DFT results

compound; symmetry; system; experiment; method; remark; result
InSe; -; two-dimensional crystal, uniaxial strain εxx = +1.6%, x ∥ shortest lattice vector; -; PBEsol+D3(BJ); -; VBM depth below vacuum 6.03 eV
AlCuNiTi; P-3m1; -; -; DFT-HSE06; -; density of states within about 0.2 eV of the Fermi energy 0.374 states/eV per atom
AlNaS2; R3m; -; -; DFT-HSE06; -; "calculated lowest direct band-gap energy E_dir 3.730 eV; median ħω of optical transitions 7.818 eV"
Cu2O; Imma; +0.5% isotropic strain within the (010) plane; unstrained Cu2O (Pn-3m): volume = 12.96 Å³/atom (diffraction); DFT-PBEsol; -; atomic volume 12.6 Å3/atom
Hf5Zn2Al; I4/mmm; -; -; PET-MAD-S 1.6 (machine-learned potential); -; "elastic stiffness coefficient c44 78.30 GPa; VRH Poisson's ratio 0.307; vL (polycrystal) 3.844 km/s; transverse elastic wave velocity in the polycrystal 2.028 km/s; θD from elastic constants 253.3 K"
NiCo3Hf2Si4; P-4m2; -; -; DFT-r2SCAN; -; "density of states within about 0.2 eV of the Fermi energy 0.406 states/eV per atom; spin polarization P close to the Fermi level 6.78 %; highest spin magnetic moment among all atomic sites 0.944 Bohr magnetons"
Al6Cu3Pt; P3m1; +1.2% isotropic strain within the (0001) plane; -; DFT-r2SCAN; -; "lattice constant a 4.206 Å; unit-cell parameter c 9.958 Å; volumetric mass density 5.959 g/cc; mean nearest-neighbor separation 2.463 Å; shortest Al–neighbor distance in the first coordination shell 2.413 Å; maximum first-shell Al–neighbour separation r_max 3.071 Å"
ZnTe; P42/mnm; -; ZnTe (cubic, F-43m): band gap = 2.28 eV (300 K, direct); DFT-PBEsol; -; calculated energy band gap 1.34 eV
Ag2MgSiSe4; I-42m; -; -; DFT-HSE06; -; "calculated lowest direct band-gap energy E_dir 1.864 eV; orientationally averaged effective hole mass (harmonic average) 0.818 m_0"
Hg2CdMgSe4; Pmm2; -; -; PET-OMAD-S (machine-learned potential); -; heat of formation -0.54 eV per atom
Cu2Pt3Ba; P6/mmm; -; -; PET-OMAD-S (machine-learned potential); -; "elastic stiffness coefficient c44 57.25 GPa; VRH Poisson's ratio 0.304; vL (polycrystal) 3.992 km/s; transverse elastic wave velocity in the polycrystal 2.119 km/s; θD from elastic constants 270.8 K"
Pd3TeSe5; R3; -; -; r2SCAN-L; doubtful: it includes the strain energy of another functional's geometry; heat of formation -0.28 eV per atom
ZrNb2MoGe4; R-3m; -; -; DFT-r2SCAN; -; density of states within about 0.2 eV of the Fermi energy 0.871 states/eV per atom
PtCaN; P42/mmc; fixed BaPtN cell; -; DFT-PBEsol; -; "elastic stiffness coefficient c33 54.33 GPa; elastic stiffness coefficient c44 7.65 GPa; VRH Poisson's ratio 0.311"
In4Pt3IrSr2; P-4m2; -; -; DFT-PBEsol; -; density of states within about 0.2 eV of the Fermi energy 0.492 states/eV per atom
CrWB8; Pmn21; -; -; DFT-r2SCAN; -; atomic volume 8.0 Å3/atom